DFT results

| Crystal | Space group | Case | Method | Mean atomic volume [A^3/atom] | experiment |
|---|---|---|---|---|---|
| BaMnCl6 | R-3 | - | DFT-PBE | 28.2 | - |
| CsLi2Mn3Sn3 | Cmmm | - | DFT-r2SCAN | 37.3 | - |
| LaIrGe2 | Cmcm | - | DFT-r2SCAN | 20.9 | - |
| K2CeCu2S4 | #12 | - | DFT-r2SCAN | 22.5 | - |
| CeU2O6 | #15 | - | r2SCAN+U | 13.6 | - |
| cubic Laves phase YbPt2 | - | - | DFT-r2SCAN | 18.4 | volume = 17.90 Å³/atom (diffraction) |
| Na2HgO2 | #139 | - | DFT-r2SCAN | 15.3 | volume = 15.49 Å³/atom (diffraction) |
| TlFeSbBr6 | #2 | - | r2SCAN+rVV10 | 31.9 | - |
| HgSe6Br2 | #12 | - | r2SCAN+rVV10 | 27.6 | - |
| Li6SbAs | I41/amd | - | DFT-r2SCAN | 15.9 | - |
| titanium tribromide | #193 | - | r2SCAN+rVV10 | 28.5 | TiBr3 (R-3): volume = 28.21 Å³/atom (diffraction) |
| Mn3F8 | #12 | - | r2SCAN+U | 13.4 | - |
| Tl4CdF6 | #148 | - | HSEsol | 21.1 | - |
| TiV(BO3)2 | #148 | - | r2SCAN+U | 9.2 | - |
| LiEu2In | #225 | - | DFT-r2SCAN | 30.9 | - |
| HgBeF4 | #70 | - | r2SCAN+rVV10 | 12.3 | - |
| K2NaInF6 | #225 | - | PBE0 | 16.0 | - |
| FeRh2O6 | #136 | - | r2SCAN+U | 10.4 | - |
| Si2AsPH2 | #6 | - | DFT-r2SCAN | 19.7 | - |
| FeSI | #24 | - | DFT-r2SCAN | 31.8 | - |
| Lu3AuN | #221 | - | DFT-r2SCAN | 19.5 | - |
| MgZn2Sb2 | P-3m1 | no spin | DFT-r2SCAN | 23.4 | - |
| beryllium telluride | #223 | - | DFT-r2SCAN | 28.4 | - |
| NaCuV2Cl6 | #146 | - | r2SCAN+U | 22.3 | - |